{"compound": "BiMnSe3", "space_group": "C2/m", "method": "DFT-r2SCAN", "largest atomic spin magnetic moment [μ_B]": 3.288}
{"compound": "GaB3N3As", "space_group": "Pmm2", "method": "revPBE+D3(BJ)", "electron effective mass [m0]": 0.58}
{"compound": "FeCoPdRh", "space_group": "Pmmm", "method": "vdW-DF-cx", "net magnetic moment μ [μ_B/atom]": 1.37}
{"compound": "NbMoS4", "space_group": "P-6m2", "method": "rVV10", "average volume per atom [Å³ per atom]": 19.3}
{"compound": "SnSi7", "space_group": "Pm", "system": "+0.5% biaxial strain in the (001) plane", "method": "DFT-PBEsol", "lattice parameter along the a axis [Å]": 6.514, "unit cell dimension b [Å]": 3.936, "lattice constant c [Å]": 6.783, "mass density [g/cm3]": 3.010, "nearest-neighbor distance averaged over all atoms [Å]": 2.380, "shortest center-to-vertex distance in the Si coordination polyhedron [Å]": 2.316}
{"compound": "AlIn2GaN2As2", "space_group": "P2", "system": "+0.8% uniaxial strain along [010]", "method": "DFT-PBE", "average volume per atom [Å³ per atom]": 19.2}
{"compound": "wurtzite InN", "space_group": "P63mc", "system": "+2% biaxial strain in the (0001) plane", "method": "MACE-MPA-0 (machine-learned potential)", "min. optical phonon freq. at Γ (imag. as negative) [1/cm]": 93.38}
{"compound": "Na2InScF6", "space_group": "Fm-3m", "method": "vdW-DF-C09", "hole effective mass m_h* harmonically averaged over directions [m0]": 0.953}
{"compound": "Hf2ZrTaSi4", "space_group": "Pmmm", "system": "at 12 GPa", "method": "PET-MAD-S 1.6 (machine-learned potential)", "average volume per atom [Å³ per atom]": 15.7}
{"compound": "FeCo2Ni", "space_group": "P4/mmm", "method": "PET-OMat-S (machine-learned potential)", "min. optical phonon freq. at Γ (imag. as negative) [1/cm]": 184.1}
{"compound": "Hf2SeTe3", "space_group": "P3m1", "method": "PET-OMat-S (machine-learned potential)", "remark": "doubtful: it includes the strain energy of another functional's geometry", "formation enthalpy [eV/atom]": -0.79}
{"compound": "ScInN2", "space_group": "C2/m", "system": "+0.75% shear strain between [001] and [010]", "method": "SevenNet-0 (machine-learned potential)", "strain-induced change in total energy [meV per atom]": 0.189, "shear stress [GPa]": 0.657}
{"compound": "Ta2Nb5P7", "space_group": "C2/m", "method": "DFT-PBE", "average volume per atom [Å³ per atom]": 16.4}
{"compound": "MoPtS4", "space_group": "P-6m2", "method": "PBE+D3(BJ)", "N(E) within ~0.2 eV of E_F [states/eV per atom]": 0.531}
{"compound": "zinc-blende GaN", "space_group": "F-43m", "system": "+1% biaxial strain in the (001) plane", "method": "optB88-vdW", "average volume per atom [Å³ per atom]": 12.0, "lab value": "unstrained GaN (P63mc): volume = 11.52 Å³/atom (diffraction)"}
{"compound": "PbGe2C", "space_group": "P3m1", "system": "at 1.5 GPa", "method": "rev-vdW-DF2", "N(E) within ~0.2 eV of E_F [states/eV per atom]": 0.494}
{"compound": "In4Se3S", "space_group": "P-3m1", "system": "P-3m1 order with 0% unlike pairs", "method": "PET-OMAD-S+D3(BJ) (machine-learned potential)", "average volume per atom [Å³ per atom]": 26.8}
{"compound": "VTaCSi", "space_group": "R3m", "system": "+2% uniaxial strain along [0001]", "method": "DFT (LDA)", "N(E) within ~0.2 eV of E_F [states/eV per atom]": 0.886, "avg. Fermi velocity v_F [10⁵ m/s]": 3.450, "strain-induced change in total energy [meV per atom]": 2.631, "uniaxial normal stress (compression negative) [GPa]": 3.682}
{"compound": "YSc2In2N5", "space_group": "R-3m", "system": "R-3m order with 25% unlike pairs", "method": "DFT-PBEsol", "mass density [g/cm3]": 6.434, "nearest-neighbor distance averaged over all atoms [Å]": 2.292, "lattice parameter along the a axis [Å]": 3.294, "lattice constant c [Å]": 78.83}
{"compound": "In2GaPAs2", "space_group": "P3m1", "method": "RPBE", "min. optical phonon freq. at Γ (imag. as negative) [1/cm]": 42.15}
{"compound": "thiogallate-type cadmium thioaluminate", "system": "+2% biaxial strain in the (110) plane, other dimensions held", "method": "DFT-PBEsol", "calculated band gap E_g [eV]": 2.63, "lab value": "unstrained CdAl2S4 (tetragonal, I-4): band gap = 4.2 eV (approximate)"}
{"compound": "BaAg2S2", "space_group": "P-3m1", "method": "DFT-PBE", "formation enthalpy [eV/atom]": -0.87}
{"compound": "CoCl2", "system": "sheet", "method": "LAK", "electron affinity (EA) [eV]": 5.30}
{"compound": "B1 rubidium chloride", "method": "DFT-PBEsol", "remark": "without LO-TO splitting", "highest-frequency Γ mode without LO–TO splitting [1/cm]": 114, "lab value": "RbCl (Fm-3m): highest zone-centre phonon = 118 cm⁻¹ (film, far-infrared transmission)"}